Computed values

According to EAM (force field), intermetallic Zr2PtNi (P4/mmm) (remark: doubtful: it relaxed to a cell whose proportions differ from the given one's by over 8%) has an isotropic shear modulus μ (Hill approximation) of 39.10 GPa, an aggregate Young's modulus Y (VRH) of 107.1 GPa, an elastic constant C11 of 163.9 GPa, an elastic constant C12 of 110.0 GPa, an elastic constant C13 of 130.5 GPa and an elastic constant C33 of 164.8 GPa. At the DFT (PBE) level, ordered CuIn0.5Ga0.5O2 (P-3m1) shows an isotropic shear modulus μ (Hill approximation) of 41.59 GPa, an aggregate Young's modulus Y (VRH) of 112.8 GPa, an elastic constant C11 of 171.4 GPa, an elastic constant C12 of 78.09 GPa and an elastic constant C13 of 94.90 GPa. According to DFT (PBEsol), Hf3Zr3Ti2O16 (C2) has a computed Eg (direct) of 3.372 eV. Experimentally, VN (Fm-3m) has a Debye temperature of 527 K (NaCl type, 298 K, diffraction, X-ray Debye-Waller factors). Experimentally, VN (Fm-3m) has a Poisson's ratio of 0.256 (film, VRH average of measured elastic constants). Experimentally, VN (cubic, Fm-3m) has a C44 of 138 GPa (epitaxial single-crystal film on MgO(001), 1.2 um thick, SAW velocity directional variation). At the DFT-LDA level, rocksalt vanadium nitride (Fm-3m) shows an elastic constant C44 of 132.3 GPa, a ν_VRH of 0.287, a longitudinal acoustic velocity (polycrystalline average) of 9.692 km s⁻¹, a polycrystalline transverse sound velocity of 5.299 km s⁻¹ and a θD from elastic constants of 867.5 K. According to rev-vdW-DF2, Ge8SSe7 (Cm) (-2.25% uniaxial strain along [010], other dimensions held) (remark: doubtful) has a directional harmonic mean hole mass ⟨1/mh*⟩⁻¹ of 0.364 m0. According to LAK, Pb2ZrTiO6 (I4mm) has a total energy with respect to the P4/mmm structure of -45.16 meV/atom. According to vdW-DF-C09, yttrium chloride (YCl3) (P6_3/m) (at 1 GPa) (remark: doubtful) has a directional harmonic mean hole mass ⟨1/mh*⟩⁻¹ of 2.148 m0. According to r²SCAN+rVV10, Cs2LiMnF6 (Fm-3m) has a magnetic moment of 0.40 μB/atom.